We ran vdW-DF2 on diopside (CaMgSi2O6) in C2/c and found that its aggregate shear modulus is 65.7 GPa, its polycrystalline elastic modulus E is 163 GPa, its polycrystalline Poisson's ratio ν is 0.237, its c11 is 195 GPa, its c12 is 65.0 GPa and its c13 is 50.3 GPa. Experiment gives it a shear modulus of 67 GPa (clinopyroxene, 298 K), a Young's modulus of 160.3 GPa (diopside, isotropic mean value for mineral) and a Poisson's ratio of 0.26 (diopside, isotropic mean value for mineral). We ran B3LYP on rock salt rubidium chloride in Fm-3m (remark: of the electrons alone, at long wavelengths) and found that its refractive index (RI) is 1.47 and its double refraction is 0.000. In the lab, it shows a refractive index of 1.493 (β, at 589 nm). We ran PET-OMat (a learned potential that was trained on PBE), at its own relaxed structure and not DFT's on CsCl-type GaNi and found that its enthalpy of formation is -0.35 eV atom⁻¹. Experiment gives it a formation enthalpy of -89.7 kJ/mol (give or take 0.02, by high-temperature direct synthesis calorimetry). We ran r2SCAN+rVV10 on pyrite-type manganese diselenide and found that its Mn spin magnetic moment ms is 4.31 μB. Measurements on MnSe2 (Pa-3) find an ordered moment of 5 μB (pyrite, for Mn). When cubic Mo4GaS8 is calculated with BLYP, the magnetic moment is 0.08 μB per atom. When zinc blende copper(I) chloride is calculated with rVV10, the bulk modulus K is 53 GPa. As measured, CuCl (F-43m) has a bulk modulus of 38.1 GPa (powder, high-pressure neutron diffraction). We ran HSE06 on alamosite (lead metasilicate) and found that its enthalpy of formation is -2.23 eV atom⁻¹. When it is measured, the formation enthalpy is -273.83 kcal/mol (alamosite). We ran RPBE on orthorhombic osmium diboride and found that its bulk modulus K is 302 GPa. When OsB2 (Pmmn) is measured, the bulk modulus is 365 GPa.